Sr2ZrHfO6 in No. 38, at 2 GPa / RPBE / volume 14.5 Å³ per atom
Pb2Hg2SeSTe2 in No. 25 / GGA-PBEsol / volume 35.5 Å³ per atom
Mo2N in No. 162 / GGA-PBEsol / volume 11.9 Å³ per atom [experiment: Mo2N (I41/amd): volume = 11.76 Å³/atom (diffraction)]
SnSi4CGe4 in No. 160, at 3 GPa / PET-OMAD-S (machine-learned potential) / volume 19.4 Å³ per atom